TaNbMo8 in Cmmm, +2% biaxial strain in the (001) plane
functional: r2SCAN
V/N: 16.4 A^3/atom

MgAs<sub>2</sub>S<sub>6</sub> in C2/m, monoclinic
functional: r2SCAN
remark: doubtful: it relaxed to a cell whose proportions differ from the given one's by over 8%
V/N: 22.7 A^3/atom

ZnSnSb2 in I-42d, +1.2% biaxial strain in the (001) plane
functional: AM05
V/N: 31.7 A^3/atom

WMo2S4Te2 in Cm, -1% uniaxial strain along [010]
functional: r²SCAN+D3(BJ)
V/N: 20.4 A^3/atom

Ag<sub>2</sub>InAlSe<sub>4</sub> in I-4, tetragonal
functional: r2SCAN
V/N: 26.3 A^3/atom

kesterite Cu<sub>2</sub>ZnSnS<sub>4</sub>
functional: SevenNet-l3i5 (machine-learned potential)
V/N: 20.4 A^3/atom
experiment: volume 20.02 Å³/atom (293 K, diffraction)

AuRhS<sub>2</sub> in R-3m, rhombohedral
functional: HSE06
V/N: 18.9 A^3/atom

Tl<sub>3</sub>AsO<sub>4</sub> in P6<sub>3</sub>, hexagonal
functional: HSE06
V/N: 23.8 A^3/atom